DFT results

At the GGA-PBEsol level, V5Ge4 (Pnma) shows an enthalpy of formation of -0.3 eV atom⁻¹.

In the lab, LiBF4 (P3121) shows a volume of 12.67 Å³/atom (200 K, diffraction). At the r²SCAN level, trigonal lithium fluoroborate (P3₁21) shows a volume per atom of 12 A^3/atom.